Relaxed structures from a DFT study of Ag on Li's site in LiTaO3 (R3c)

They can include metastable forms and reference structures, such as a clean host or a free molecule. Learned potentials proposed many of the starting structures, and made any amorphous part.

A periodic cell (AgLi37O114Ta38, charge +4), relaxed in r2SCAN:
190
Lattice="7.706 10.3812 4.6005 12.8434 -1.483 -4.6005 -5.1374 11.8642 -4.6005" pbc="T T T"
Ag 7.705 10.382 -8.962
O 8.347 9.003 -7.645
O 6.192 10.515 -7.645
O 8.578 11.626 -7.646
Li 5.109 8.854 -6.904
Li 10.326 8.894 -6.905
Li 7.682 13.392 -6.906
Ta 10.302 5.948 -6.2
Ta 2.569 10.348 -6.2
Ta 10.246 14.845 -6.199
Ta 7.706 10.38 -6.044
O 9.271 4.625 -5.251
O 6.79 5.718 -5.258
O 4.501 7.471 -5.262
O 9.619 7.497 -5.289
O 11.829 9.06 -5.261
O 4.253 10.166 -5.29
O 1.939 11.904 -5.252
O 12.201 11.919 -5.258
O 4.126 13.505 -5.257
O 9.247 13.479 -5.289
O 6.788 14.611 -5.262
O 11.908 14.613 -5.252
O 12.201 2.993 -5.249
O 11.923 5.728 -5.24
O 6.733 9.019 -5.244
O 1.568 9.056 -5.24
O -0.941 10.183 -5.249
O 9.373 10.218 -5.246
O 7.014 11.905 -5.246
O 9.628 16.359 -5.241
O 11.857 17.968 -5.249
Li 10.295 3.028 -4.622
Li 2.565 7.406 -4.59
Li 7.719 7.383 -4.562
Li 12.851 7.416 -4.601
Li 0.044 11.815 -4.623
Li 5.105 11.868 -4.561
Li 10.295 11.889 -4.561
Li 7.7 16.32 -4.59
Li 12.778 16.298 -4.622
Ta 10.136 0.117 -3.996
Ta -2.398 13.407 -3.995
Ta 15.378 17.617 -3.997
Ta 12.843 4.445 -3.896
Ta 7.742 4.451 -3.923
Ta -0.004 8.899 -3.897
Ta 5.107 8.889 -3.885
Ta 10.296 8.876 -3.885
Ta 2.553 13.313 -3.923
Ta 7.713 13.376 -3.885
Ta 12.822 13.377 -3.923
Ta 10.277 17.797 -3.897
O 5.775 1.534 -2.958
O 10.932 1.509 -2.959
O 3.569 3.131 -2.951
O 8.713 3.111 -2.963
O 13.858 3.114 -2.961
O 11.189 4.224 -2.962
O 6.059 4.253 -2.952
O 3.213 5.993 -2.956
O 8.35 5.975 -2.953
O 6.138 7.58 -2.952
O -1.663 8.687 -2.96
O 8.631 8.685 -2.96
O 13.753 8.686 -2.954
O 0.632 10.442 -2.962
O 5.775 10.428 -2.961
O 10.915 10.423 -2.953
O 16.053 10.424 -2.952
O -1.59 12.023 -2.959
O 3.568 12.026 -2.953
O 8.712 12.03 -2.961
O 13.836 12.018 -2.952
O 0.906 13.143 -2.963
O 6.064 13.139 -2.952
O 11.199 13.142 -2.953
O 16.333 13.133 -2.958
O 3.222 14.871 -2.953
O 13.498 14.888 -2.964
O 1.009 16.477 -2.957
O 6.151 16.465 -2.955
O 11.297 16.477 -2.963
O 3.494 17.589 -2.95
O 13.776 17.611 -2.959
O 10.923 19.342 -2.961
O 8.634 -0.19 -2.944
O 13.483 5.966 -2.94
O 0.995 7.585 -2.941
O 11.278 7.557 -2.947
O 3.474 8.699 -2.948
O -1.914 14.862 -2.944
O 8.364 14.887 -2.948
O 16.397 16.472 -2.943
O 8.639 17.591 -2.941
Li 7.68 1.493 -2.268
Li 10.277 5.922 -2.306
Li 15.38 5.912 -2.307
Li -0.002 5.969 -2.307
Li 5.14 5.968 -2.293
Li 2.559 10.381 -2.306
Li 7.706 10.38 -2.289
Li 12.809 10.364 -2.292
Li 0.022 14.845 -2.266
Li 5.167 14.808 -2.292
Li 10.28 14.837 -2.307
Li 15.413 14.803 -2.268
Li 7.738 19.261 -2.308
Ta 0.074 3.05 -1.694
Ta 5.18 3.027 -1.668
Ta 17.871 7.437 -1.694
Ta 15.337 11.869 -1.668
Ta 2.601 16.245 -1.667
Ta 5.172 20.655 -1.694
Ta 10.28 2.941 -1.615
Ta 2.559 7.407 -1.595
Ta 7.707 7.418 -1.607
Ta 12.854 7.409 -1.596
Ta -0.023 11.871 -1.615
Ta 5.14 11.86 -1.607
Ta 10.271 11.863 -1.607
Ta 7.705 16.324 -1.595
Ta 12.861 16.329 -1.615
O 1.821 0.034 -0.661
O 4.143 1.597 -0.692
O 1.656 2.745 -0.653
O 6.775 2.749 -0.658
O 9.624 4.48 -0.653
O 1.549 6.088 -0.656
O 6.686 6.101 -0.652
O 14.502 7.196 -0.656
O 1.919 8.949 -0.651
O 7.066 8.948 -0.657
O 17.343 8.959 -0.652
O 9.267 10.543 -0.657
O 19.608 10.458 -0.662
O 11.923 11.638 -0.653
O 1.637 11.67 -0.652
O 6.786 11.652 -0.658
O 17.094 11.689 -0.692
O 4.509 13.404 -0.653
O 14.78 13.392 -0.659
O 1.561 15.002 -0.659
O 11.857 14.993 -0.652
O 9.359 16.108 -0.651
O 1.879 17.856 -0.69
O 7.066 17.86 -0.656
O 4.119 19.438 -0.651
O 1.688 20.651 -0.661
O 4.487 4.482 -0.638
O 11.839 6.086 -0.65
O 4.205 7.208 -0.636
O 9.351 7.195 -0.646
O 12.205 8.936 -0.636
O 4.124 10.548 -0.646
O 14.424 10.544 -0.638
O 9.642 13.4 -0.647
O 6.708 14.999 -0.635
O 4.206 16.118 -0.638
Li 5.145 8.908 -0.065
Li 10.261 8.897 -0.067
Li 7.712 13.334 -0.066
Li 2.56 4.492 0.005
Li 7.681 4.452 -0.033
Li 15.376 8.869 0.004
Li 12.852 13.323 -0.034
Li 2.584 13.365 -0.033
Li 5.179 17.779 0.005
Ta 5.134 5.931 0.697
Ta 10.264 5.873 0.652
Ta 2.524 10.418 0.652
Ta 7.706 10.381 0.682
Ta 12.843 10.379 0.697
Ta 5.138 14.831 0.697
Ta 10.33 14.849 0.651
O 8.715 9.052 1.633
O 6.051 10.171 1.634
O 8.352 11.919 1.633
O 3.484 5.709 1.654
O 10.93 7.437 1.651
O 5.782 7.466 1.678
O 3.545 9.061 1.652
O 13.863 9.062 1.654
O 11.192 10.173 1.679
O 6.143 13.504 1.679
O 8.643 14.645 1.652
O 5.77 16.373 1.654
Li 7.71 7.411 2.168
Li 5.132 11.859 2.177
Li 10.273 11.87 2.181

A periodic cell (AgLi15O48Ta16, charge +4), relaxed in HSE06 with forces of up to 0.21 eV/Å left:
80
Lattice="5.1374 -8.8982 0 -5.1374 -8.8982 0 -5.1374 -2.9661 -9.201" pbc="T T T"
Li -2.664 -16.29 -9.172
Li -7.644 -16.248 -9.167
Li -5.109 -11.952 -9.188
Ag -0.001 -11.862 -8.881
Ta -5.142 -14.826 -8.462
Ta -7.534 -10.339 -8.533
Ta -2.697 -10.25 -8.53
Ta -5.196 -6.106 -8.539
O -4.268 -19.539 -7.595
O -1.496 -11.717 -7.591
O -4.517 -4.325 -7.594
O -4.116 -16.126 -7.513
O -6.78 -15.061 -7.513
O -1.638 -15.052 -7.504
O -4.526 -13.284 -7.518
O -6.7 -11.68 -7.498
O -4.191 -10.589 -7.49
O -7.083 -8.868 -7.495
O -1.947 -8.844 -7.511
O -4.147 -7.225 -7.494
Li -5.166 -17.734 -6.949
Li -7.646 -13.356 -6.949
Li -2.609 -13.396 -6.936
Li -5.138 -8.893 -6.732
Ta -2.594 -16.325 -6.151
Ta -2.574 -7.388 -6.15
Ta -5.12 -11.878 -6.148
Ta -0.004 -11.866 -5.981
O -3.624 -17.639 -5.227
O -3.206 -14.788 -5.187
O -6.139 -13.169 -5.178
O -0.966 -13.223 -5.167
O -3.467 -12.106 -5.22
O -5.737 -10.336 -5.218
O -0.697 -10.347 -5.172
O -3.592 -8.691 -5.217
O -6.094 -7.651 -5.213
O -0.944 -7.622 -5.18
O -3.196 -5.833 -5.229
O -3.484 -3.116 -5.165
Li -5.141 -14.829 -4.727
Li -2.66 -10.368 -4.609
Li -7.654 -10.31 -4.607
Li -5.107 -6.012 -4.61
Ta -2.583 -13.405 -3.87
Ta -5.143 -8.895 -3.868
Ta -0.05 -8.864 -3.872
Ta -2.526 -4.428 -3.869
O -1.653 -18.029 -2.934
O -1.584 -14.662 -2.855
O -4.227 -13.546 -2.897
O 0.949 -13.546 -2.891
O -1.939 -11.842 -2.898
O -4.111 -10.203 -2.93
O 0.979 -10.191 -2.891
O -1.64 -9.095 -2.858
O 0.645 -7.36 -2.901
O -4.524 -7.346 -2.934
O -1.572 -5.774 -2.895
O -1.925 -2.925 -2.863
Li -2.529 -16.352 -2.366
Li -5.134 -11.806 -2.398
Li -2.629 -7.432 -2.353
Li -0.003 -11.863 -2.231
Ta -0.003 -5.934 -1.688
Ta 0.076 -14.765 -1.627
Ta -2.556 -10.489 -1.634
Ta 2.469 -10.343 -1.631
O -0.923 -16.242 -0.579
O -0.607 -13.317 -0.604
O -3.613 -11.692 -0.611
O 1.563 -11.655 -0.602
O -0.965 -10.606 -0.601
O -3.337 -8.87 -0.585
O 1.954 -8.813 -0.619
O -0.976 -7.28 -0.626
O -3.481 -6.175 -0.614
O 1.644 -6.099 -0.62
O -0.685 -4.417 -0.624
O -0.888 -1.57 -0.578

A periodic cell (AgLi15O48Ta16, charge +3, net moment 1 μB), relaxed in HSE06 with forces of up to 0.22 eV/Å left:
80
Lattice="5.1374 -8.8982 0 -5.1374 -8.8982 0 -5.1374 -2.9661 -9.201" pbc="T T T"
Li -7.64 -16.262 -9.173
Li -2.631 -16.284 -9.179
Li -5.11 -11.934 -9.18
Ag 0.029 -11.882 -8.946
Ta -5.137 -14.832 -8.466
Ta -7.558 -10.344 -8.535
Ta -2.664 -10.259 -8.542
Ta -5.161 -6.082 -8.504
O -4.245 -19.563 -7.609
O -1.47 -11.724 -7.631
O -4.119 -16.137 -7.517
O -6.776 -15.067 -7.519
O -1.636 -15.063 -7.516
O -4.517 -13.288 -7.523
O -6.697 -11.68 -7.511
O -4.183 -10.595 -7.504
O -7.072 -8.87 -7.505
O -1.934 -8.855 -7.505
O -4.142 -7.271 -7.499
O -4.486 -4.443 -7.474
Li -2.587 -13.38 -6.96
Li -5.151 -17.772 -6.926
Li -7.649 -13.365 -6.916
Li -5.132 -8.912 -6.757
Ta -2.585 -16.322 -6.158
Ta -5.124 -11.877 -6.161
Ta -2.561 -7.4 -6.151
Ta 0.009 -11.879 -6.026
O -3.602 -17.642 -5.23
O -3.211 -14.787 -5.206
O -6.139 -13.169 -5.196
O -0.987 -13.203 -5.191
O -3.47 -12.088 -5.232
O -5.739 -10.332 -5.225
O -0.664 -10.341 -5.206
O -3.576 -8.703 -5.209
O -6.086 -7.645 -5.214
O -0.93 -7.626 -5.188
O -3.189 -5.856 -5.227
O -3.48 -3.127 -5.177
Li -5.145 -14.829 -4.682
Li -2.618 -10.367 -4.609
Li -7.655 -10.333 -4.592
Li -5.12 -5.983 -4.59
Ta -2.594 -13.388 -3.892
Ta -5.134 -8.898 -3.865
Ta -0.022 -8.869 -3.874
Ta -2.541 -4.434 -3.87
O -1.642 -18.023 -2.927
O -1.568 -14.636 -2.91
O -4.227 -13.547 -2.908
O 0.942 -13.542 -2.917
O -1.934 -11.834 -2.914
O -4.116 -10.206 -2.921
O 0.996 -10.2 -2.899
O -1.629 -9.111 -2.885
O -4.519 -7.352 -2.928
O 0.649 -7.363 -2.906
O -1.573 -5.775 -2.903
O -1.927 -2.924 -2.881
Li -2.505 -16.323 -2.327
Li 0.007 -11.869 -2.25
Li -5.145 -11.806 -2.309
Li -2.621 -7.446 -2.341
Ta -0.011 -5.924 -1.673
Ta 0.044 -14.783 -1.612
Ta -2.547 -10.481 -1.632
Ta 2.5 -10.349 -1.619
O -1.033 -16.1 -0.648
O -0.604 -13.279 -0.63
O -3.589 -11.697 -0.603
O 1.577 -11.659 -0.601
O -0.95 -10.595 -0.608
O -3.296 -8.869 -0.618
O 1.954 -8.827 -0.621
O -0.985 -7.273 -0.636
O -3.495 -6.166 -0.608
O 1.616 -6.095 -0.608
O -0.666 -4.408 -0.629
O -0.875 -1.62 -0.604

A periodic cell (AgLi15O48Ta16, charge +2, net moment 2 μB), relaxed in HSE06 with forces of up to 0.22 eV/Å left:
80
Lattice="5.1374 -8.8982 0 -5.1374 -8.8982 0 -5.1374 -2.9661 -9.201" pbc="T T T"
Li -7.66 -16.278 -9.179
Li -2.605 -16.287 -9.173
Li -5.124 -11.917 -9.18
Ag 0.006 -11.864 -9.027
Ta -5.138 -14.831 -8.47
Ta -7.593 -10.342 -8.505
Ta -2.657 -10.305 -8.502
Ta -5.158 -6.053 -8.507
O -4.199 -19.507 -7.539
O -4.121 -16.133 -7.512
O -6.778 -15.06 -7.521
O -1.634 -15.051 -7.515
O -4.514 -13.291 -7.521
O -6.697 -11.682 -7.507
O -1.552 -11.681 -7.536
O -4.213 -10.581 -7.504
O -1.937 -8.852 -7.512
O -7.055 -8.848 -7.508
O -4.14 -7.259 -7.501
O -4.514 -4.4 -7.542
Li -5.143 -17.776 -6.905
Li -7.685 -13.359 -6.919
Li -2.581 -13.363 -6.933
Li -5.135 -8.899 -6.778
Ta -2.574 -16.316 -6.161
Ta -5.132 -11.874 -6.162
Ta -2.563 -7.41 -6.16
Ta 0.001 -11.865 -6.071
O -3.584 -17.634 -5.226
O -3.203 -14.781 -5.21
O -6.138 -13.18 -5.204
O -0.99 -13.192 -5.205
O -3.486 -12.08 -5.221
O -5.75 -10.336 -5.216
O -0.648 -10.333 -5.213
O -3.575 -8.711 -5.209
O -6.079 -7.637 -5.208
O -0.926 -7.623 -5.202
O -3.198 -5.869 -5.232
O -3.491 -3.16 -5.203
Li -5.135 -14.83 -4.648
Li -7.675 -10.358 -4.593
Li -2.595 -10.368 -4.601
Li -5.131 -5.963 -4.59
Ta -2.583 -13.369 -3.885
Ta -5.138 -8.901 -3.864
Ta -0.009 -8.879 -3.88
Ta -2.546 -4.45 -3.882
O -1.638 -18.022 -2.915
O -1.562 -14.639 -2.914
O 0.939 -13.552 -2.921
O -4.216 -13.549 -2.909
O -1.927 -11.826 -2.925
O -4.124 -10.2 -2.906
O 0.993 -10.21 -2.917
O -1.623 -9.117 -2.915
O -4.514 -7.364 -2.914
O 0.653 -7.368 -2.909
O -1.568 -5.775 -2.906
O -1.944 -2.928 -2.917
Li -2.51 -16.319 -2.299
Li 0.001 -11.875 -2.262
Li -2.594 -7.453 -2.315
Li -0.021 -2.922 -2.291
Ta 0.044 -14.779 -1.616
Ta -2.538 -10.45 -1.62
Ta 2.501 -10.375 -1.617
Ta 0.003 -5.936 -1.639
O -1.035 -16.116 -0.654
O -3.161 -8.837 -0.654
O -0.618 -13.292 -0.625
O -3.578 -11.683 -0.605
O 1.558 -11.686 -0.615
O -0.931 -10.603 -0.615
O 1.953 -8.851 -0.608
O -0.975 -7.251 -0.614
O -3.504 -6.154 -0.602
O 1.631 -6.117 -0.61
O -0.648 -4.421 -0.62
O -0.936 -1.735 -0.649

A periodic cell (AgLi15O48Ta16, charge +1, net moment 1 μB), relaxed in HSE06 with forces of up to 0.12 eV/Å left:
80
Lattice="5.1374 -8.8982 0 -5.1374 -8.8982 0 -5.1374 -2.9661 -9.201" pbc="T T T"
Li -7.668 -16.301 -9.176
Li -2.576 -16.283 -9.171
Li -5.124 -11.895 -9.184
Ag -10.248 -11.845 -9.183
Ta -5.139 -14.834 -8.47
Ta -7.623 -10.344 -8.499
Ta -2.634 -10.326 -8.493
Ta -5.119 -6.003 -8.443
O -4.187 -19.525 -7.551
O -1.539 -11.685 -7.567
O -4.128 -16.14 -7.512
O -6.776 -15.061 -7.515
O -1.64 -15.057 -7.513
O -4.512 -13.291 -7.521
O -6.704 -11.685 -7.509
O -4.22 -10.586 -7.508
O -1.928 -8.864 -7.497
O -7.055 -8.848 -7.51
O -4.13 -7.3 -7.5
O -4.495 -4.517 -7.398
Li -2.571 -13.347 -6.937
Li 0.004 -8.908 -6.891
Li -2.553 -4.471 -6.882
Li -5.136 -8.909 -6.801
Ta -2.569 -16.312 -6.168
Ta -5.143 -11.869 -6.171
Ta -2.562 -7.425 -6.161
Ta 0.011 -11.888 -6.135
O -3.568 -17.633 -5.223
O -3.216 -14.782 -5.218
O -6.141 -13.181 -5.213
O -1.025 -13.166 -5.22
O -3.499 -12.066 -5.223
O -5.759 -10.331 -5.215
O -0.615 -10.339 -5.233
O -3.569 -8.724 -5.197
O -6.076 -7.632 -5.206
O -0.921 -7.63 -5.205
O -3.188 -5.894 -5.211
O -3.492 -3.167 -5.206
Li -0.006 -14.832 -4.6
Li -7.687 -10.373 -4.588
Li -2.559 -10.374 -4.612
Li -0.008 -5.938 -4.613
Ta -2.596 -13.36 -3.901
Ta -5.134 -8.901 -3.862
Ta 0.004 -8.887 -3.883
Ta -2.559 -4.448 -3.883
O -1.555 -14.625 -2.957
O -1.629 -18.012 -2.902
O -4.22 -13.55 -2.91
O 0.927 -13.533 -2.936
O -1.929 -11.825 -2.93
O -4.133 -10.202 -2.891
O 1.006 -10.212 -2.914
O -1.622 -9.134 -2.934
O -4.517 -7.365 -2.902
O 0.643 -7.37 -2.913
O -1.579 -5.768 -2.905
O -1.94 -2.923 -2.926
Li -2.526 -16.293 -2.292
Li 0.005 -11.866 -2.273
Li -2.581 -7.453 -2.31
Li -0.029 -2.941 -2.252
Ta 0.018 -14.77 -1.613
Ta -2.529 -10.454 -1.621
Ta 2.525 -10.387 -1.605
Ta -0.012 -5.918 -1.604
O -1.14 -15.963 -0.687
O -3.122 -8.835 -0.682
O -0.932 -1.781 -0.652
O -0.618 -13.247 -0.643
O -3.562 -11.68 -0.585
O 1.567 -11.685 -0.606
O -0.921 -10.59 -0.616
O 1.961 -8.855 -0.61
O -0.993 -7.251 -0.618
O -3.523 -6.148 -0.596
O 1.589 -6.116 -0.579
O -0.64 -4.42 -0.605

A periodic cell (AgLi15O48Ta16), relaxed in HSE06:
80
Lattice="5.1374 -8.8982 0 -5.1374 -8.8982 0 -5.1374 -2.9661 -9.201" pbc="T T T"
Li -2.557 -16.299 -9.173
Li -5.155 -11.87 -9.17
Li -2.552 -7.431 -9.169
Ta -5.139 -14.832 -8.464
Ta -7.687 -10.359 -8.458
Ta -2.603 -10.375 -8.459
Ta -5.131 -5.965 -8.457
O -4.161 -19.47 -7.467
O -4.126 -16.139 -7.505
O -6.777 -15.049 -7.51
O -1.629 -15.045 -7.492
O -4.506 -13.294 -7.513
O -6.702 -11.682 -7.487
O -1.598 -11.661 -7.471
O -4.233 -10.581 -7.506
O -1.94 -8.855 -7.497
O -7.044 -8.833 -7.512
O -4.13 -7.271 -7.501
O -4.505 -4.447 -7.476
Li -2.565 -13.341 -6.873
Li -5.138 -8.9 -6.858
Li 0.002 -8.904 -6.87
Li -2.575 -4.453 -6.871
Ta -2.561 -16.316 -6.173
Ta -5.143 -11.865 -6.171
Ta 0.001 -11.869 -6.197
Ta -2.569 -7.427 -6.17
O -3.555 -17.625 -5.21
O -3.202 -14.78 -5.218
O -6.137 -13.185 -5.212
O -1.017 -13.159 -5.227
O -3.504 -12.063 -5.211
O -5.763 -10.336 -5.201
O -0.606 -10.328 -5.23
O -3.57 -8.725 -5.196
O -6.069 -7.63 -5.195
O -0.921 -7.623 -5.215
O -3.202 -5.897 -5.215
O -3.503 -3.2 -5.224
Li -0.016 -14.813 -4.595
Li -2.537 -10.374 -4.596
Li 0.004 -5.934 -4.56
Li -2.572 -1.51 -4.597
Ta -2.582 -13.35 -3.897
Ta -5.14 -8.9 -3.867
Ta 0.001 -8.891 -3.896
Ta -2.564 -4.457 -3.893
O -1.545 -14.63 -2.952
O -1.627 -9.137 -2.959
O -1.961 -2.915 -2.957
O -1.632 -18.013 -2.892
O -4.202 -13.549 -2.915
O 0.927 -13.542 -2.924
O -1.913 -11.818 -2.93
O -4.132 -10.201 -2.886
O 0.992 -10.22 -2.92
O -4.509 -7.371 -2.896
O 0.642 -7.371 -2.92
O -1.572 -5.76 -2.908
Li -2.549 -16.279 -2.264
Li 0 -11.865 -2.27
Li -2.545 -7.45 -2.268
Li -0.041 -2.971 -2.259
Ta 0.016 -14.772 -1.602
Ta -2.522 -10.433 -1.604
Ta 2.506 -10.403 -1.601
Ta 0.002 -5.937 -1.571
O -1.15 -15.953 -0.662
O -2.943 -8.814 -0.668
O -1.023 -1.915 -0.654
O -0.63 -13.267 -0.625
O -3.559 -11.675 -0.591
O 1.537 -11.713 -0.622
O -0.899 -10.613 -0.621
O 1.95 -8.868 -0.597
O -0.966 -7.217 -0.578
O -3.519 -6.144 -0.59
O 1.609 -6.127 -0.583
O -0.621 -4.434 -0.59
Ag -5.121 -8.897 -0.44

A periodic cell (AgLi15O48Ta16, charge +4), relaxed in DD-RSH-CAM with forces of up to 0.33 eV/Å left:
80
Lattice="5.1374 -8.8982 0 -5.1374 -8.8982 0 -5.1374 -2.9661 -9.201" pbc="T T T"
Li -2.669 -16.288 -9.183
Li -7.64 -16.244 -9.177
Li -5.108 -11.957 -9.198
Ag -0.002 -11.861 -8.863
Ta -5.142 -14.826 -8.467
Ta -7.535 -10.335 -8.541
Ta -2.699 -10.252 -8.539
Ta -5.191 -6.106 -8.547
O -4.268 -19.554 -7.591
O -1.482 -11.709 -7.588
O -4.53 -4.317 -7.591
O -4.11 -16.108 -7.511
O -6.766 -15.076 -7.512
O -1.624 -15.064 -7.506
O -4.545 -13.288 -7.516
O -6.696 -11.662 -7.501
O -4.171 -10.609 -7.488
O -7.111 -8.875 -7.492
O -1.964 -8.85 -7.513
O -4.139 -7.199 -7.491
Li -5.173 -17.72 -6.958
Li -7.63 -13.356 -6.958
Li -2.618 -13.41 -6.947
Li -5.138 -8.894 -6.738
Ta -2.594 -16.327 -6.153
Ta -5.118 -11.877 -6.151
Ta -2.574 -7.387 -6.152
Ta -0.004 -11.865 -5.961
O -3.631 -17.619 -5.221
O -3.187 -14.792 -5.185
O -6.145 -13.151 -5.177
O -0.97 -13.206 -5.159
O -3.48 -12.122 -5.215
O -0.681 -10.351 -5.164
O -5.72 -10.337 -5.219
O -3.6 -8.676 -5.218
O -6.102 -7.666 -5.214
O -0.955 -7.637 -5.178
O -3.176 -5.837 -5.224
O -3.496 -3.128 -5.158
Li -5.142 -14.829 -4.745
Li -2.665 -10.368 -4.616
Li -7.652 -10.306 -4.614
Li -5.104 -6.017 -4.617
Ta -2.582 -13.408 -3.868
Ta -5.143 -8.895 -3.871
Ta -0.052 -8.863 -3.869
Ta -2.524 -4.426 -3.866
O -1.641 -18.04 -2.933
O -1.577 -14.652 -2.85
O -4.215 -13.563 -2.892
O 0.962 -13.564 -2.885
O -1.961 -11.845 -2.892
O -4.108 -10.187 -2.929
O 0.988 -10.171 -2.886
O -1.634 -9.106 -2.852
O -4.539 -7.351 -2.933
O 0.625 -7.363 -2.895
O -1.563 -5.755 -2.89
O -1.937 -2.925 -2.857
Li -2.529 -16.354 -2.385
Li -5.132 -11.806 -2.416
Li -2.631 -7.43 -2.373
Li -0.003 -11.863 -2.237
Ta -0.003 -5.934 -1.69
Ta 0.08 -14.772 -1.631
Ta -2.564 -10.489 -1.637
Ta 2.473 -10.337 -1.635
O -0.916 -16.24 -0.563
O -0.588 -13.324 -0.603
O -3.62 -11.677 -0.611
O 1.559 -11.634 -0.6
O -0.981 -10.619 -0.6
O -3.34 -8.877 -0.568
O 1.97 -8.815 -0.62
O -0.984 -7.264 -0.619
O -3.49 -6.189 -0.616
O 1.635 -6.114 -0.614
O -0.667 -4.418 -0.617
O -0.893 -1.564 -0.561

A periodic cell (AgLi15O48Ta16, charge +2, net moment 2 μB), relaxed in DD-RSH-CAM with forces of up to 0.17 eV/Å left:
80
Lattice="5.1374 -8.8982 0 -5.1374 -8.8982 0 -5.1374 -2.9661 -9.201" pbc="T T T"
Li -7.657 -16.275 -9.188
Li -2.612 -16.287 -9.183
Li -5.122 -11.922 -9.189
Ag 0.007 -11.866 -9.028
Ta -5.138 -14.831 -8.467
Ta -7.589 -10.347 -8.513
Ta -2.655 -10.299 -8.508
Ta -5.165 -6.053 -8.513
O -4.196 -19.522 -7.542
O -4.112 -16.116 -7.51
O -6.768 -15.074 -7.517
O -1.627 -15.067 -7.513
O -4.532 -13.292 -7.518
O -6.686 -11.666 -7.505
O -1.54 -11.67 -7.54
O -4.197 -10.601 -7.5
O -7.08 -8.853 -7.504
O -1.956 -8.851 -7.511
O -4.13 -7.234 -7.498
O -4.527 -4.395 -7.545
Li -5.146 -17.771 -6.916
Li -7.679 -13.358 -6.929
Li -2.584 -13.367 -6.943
Li -5.135 -8.899 -6.788
Ta -2.577 -16.316 -6.16
Ta -5.13 -11.876 -6.16
Ta -2.562 -7.408 -6.159
Ta 0.002 -11.867 -6.071
O -3.594 -17.618 -5.222
O -3.183 -14.782 -5.206
O -6.147 -13.162 -5.2
O -0.997 -13.176 -5.196
O -3.494 -12.097 -5.218
O -5.732 -10.336 -5.216
O -0.632 -10.336 -5.205
O -3.584 -8.694 -5.209
O -6.088 -7.653 -5.208
O -0.937 -7.64 -5.199
O -3.179 -5.868 -5.228
O -3.5 -3.174 -5.195
Li -5.136 -14.831 -4.667
Li -7.673 -10.357 -4.601
Li -2.598 -10.368 -4.609
Li -5.131 -5.966 -4.598
Ta -2.586 -13.37 -3.88
Ta -5.138 -8.9 -3.864
Ta -0.009 -8.877 -3.877
Ta -2.544 -4.451 -3.877
O -1.631 -18.037 -2.915
O -1.555 -14.625 -2.909
O -4.208 -13.567 -2.905
O 0.95 -13.57 -2.915
O -1.95 -11.827 -2.919
O -4.114 -10.186 -2.907
O 1.004 -10.189 -2.912
O -1.615 -9.13 -2.909
O -4.53 -7.362 -2.916
O 0.634 -7.365 -2.906
O -1.557 -5.759 -2.904
O -1.961 -2.929 -2.912
Li -2.506 -16.32 -2.311
Li 0 -11.874 -2.269
Li -5.159 -11.816 -2.306
Li -2.597 -7.455 -2.327
Ta 0.042 -14.785 -1.608
Ta -2.542 -10.445 -1.613
Ta 2.508 -10.375 -1.61
Ta 0.003 -5.936 -1.644
O -1.041 -16.098 -0.647
O -0.6 -13.293 -0.62
O -3.589 -11.672 -0.606
O 1.549 -11.669 -0.611
O -0.941 -10.619 -0.611
O -3.144 -8.843 -0.647
O 1.969 -8.847 -0.609
O -0.982 -7.236 -0.612
O -3.508 -6.17 -0.603
O 1.622 -6.132 -0.608
O -0.632 -4.422 -0.617
O -0.949 -1.75 -0.644

A periodic cell (AgLi15O48Ta16, charge +1, net moment 1 μB), relaxed in DD-RSH-CAM:
80
Lattice="5.1374 -8.8982 0 -5.1374 -8.8982 0 -5.1374 -2.9661 -9.201" pbc="T T T"
Li -7.668 -16.301 -9.185
Li -2.577 -16.281 -9.18
Li -5.124 -11.897 -9.194
Ag -10.242 -11.848 -9.18
Ta -5.139 -14.833 -8.466
Ta -7.621 -10.346 -8.5
Ta -2.631 -10.325 -8.494
Ta -5.122 -6.003 -8.443
O -4.177 -19.543 -7.555
O -1.528 -11.668 -7.569
O -4.12 -16.122 -7.509
O -6.767 -15.076 -7.511
O -1.632 -15.074 -7.512
O -4.53 -13.291 -7.518
O -6.693 -11.669 -7.507
O -4.208 -10.602 -7.503
O -7.076 -8.85 -7.506
O -1.947 -8.863 -7.495
O -4.122 -7.281 -7.497
O -4.514 -4.519 -7.396
Li -2.571 -13.348 -6.948
Li 0.002 -8.908 -6.9
Li -2.555 -4.473 -6.891
Li -5.135 -8.909 -6.812
Ta -2.571 -16.311 -6.166
Ta -5.142 -11.87 -6.169
Ta -2.56 -7.423 -6.159
Ta 0.012 -11.889 -6.134
O -3.577 -17.617 -5.22
O -3.198 -14.783 -5.213
O -6.15 -13.164 -5.209
O -1.034 -13.15 -5.216
O -3.508 -12.081 -5.219
O -5.741 -10.331 -5.214
O -0.597 -10.34 -5.23
O -3.577 -8.707 -5.194
O -6.085 -7.647 -5.205
O -0.932 -7.646 -5.201
O -3.17 -5.893 -5.207
O -3.501 -3.183 -5.202
Li -5.147 -14.837 -4.626
Li -0.008 -14.833 -4.609
Li -7.687 -10.374 -4.598
Li -2.559 -10.373 -4.621
Ta -2.599 -13.361 -3.899
Ta -5.135 -8.9 -3.86
Ta 0.005 -8.885 -3.882
Ta -2.556 -4.45 -3.881
O -1.547 -14.608 -2.954
O -1.622 -18.026 -2.901
O -4.211 -13.568 -2.907
O 0.938 -13.549 -2.933
O -1.95 -11.825 -2.925
O -4.124 -10.188 -2.892
O 1.016 -10.194 -2.91
O -1.611 -9.149 -2.93
O -4.534 -7.365 -2.901
O 0.622 -7.37 -2.91
O -1.569 -5.75 -2.903
O -1.958 -2.924 -2.922
Li -2.525 -16.293 -2.301
Li 0.006 -11.866 -2.281
Li -2.583 -7.455 -2.318
Li -0.031 -2.938 -2.261
Ta 0.016 -14.773 -1.61
Ta -2.531 -10.452 -1.616
Ta 2.53 -10.385 -1.599
Ta -0.011 -5.918 -1.606
O -1.147 -15.947 -0.685
O -3.108 -8.839 -0.678
O -0.6 -13.247 -0.64
O -3.572 -11.667 -0.584
O 1.559 -11.668 -0.601
O -0.93 -10.605 -0.612
O 1.977 -8.853 -0.609
O -1.003 -7.235 -0.617
O -3.531 -6.164 -0.596
O 1.58 -6.133 -0.58
O -0.623 -4.419 -0.605
O -0.942 -1.791 -0.649
